How well do first-principles methods describe Sr4Bi2O (I4/mmm)?

### Lattice constant c
| source | value | notes |
|---|---|---|
| PBE | 17.66 Å | calculated |
| HSE06 | 17.58 Å | calculated |
| r²SCAN | 17.55 Å | calculated |
| expt. | 17.548 Å | single crystal, 298 K, single-crystal X-ray diffraction |

### Lattice constant a
| source | value | notes |
|---|---|---|
| r²SCAN | 5.03 Å | calculated |
| HSE06 | 5.015 Å | calculated |
| PBE | 5.056 Å | calculated |
| expt. | 4.995 Å | single crystal, 298 K, single-crystal X-ray diffraction |